Calculated properties

With rev-vdW-DF2, we obtain for Sn4AsF4Cl (Cm) (at 1.5 GPa) a computed smallest direct gap of 0.322 eV.
Calculations on CdCu₂SnTe₄ (I-42m, tetragonal) (biaxially strained by +2.4% in the (001) plane) with r2SCAN (remark: doubtful: the gap is so narrow that the bands may be crossed or inverted) yield a computed smallest direct gap of 0.089 eV.
Calculations on ordered SnS₁.₅Se₀.₅ (P3m1, trigonal) (biaxially strained by -3.6% in the (0001) plane) with revPBE+D3(BJ) yield a computed smallest direct gap of 1.056 eV.
Calculations on α-HgI2 (P42/nmc) with LDA (VWN) yield a computed smallest direct gap of 0.872 eV. Experiment gives it a band gap of 2.13 eV.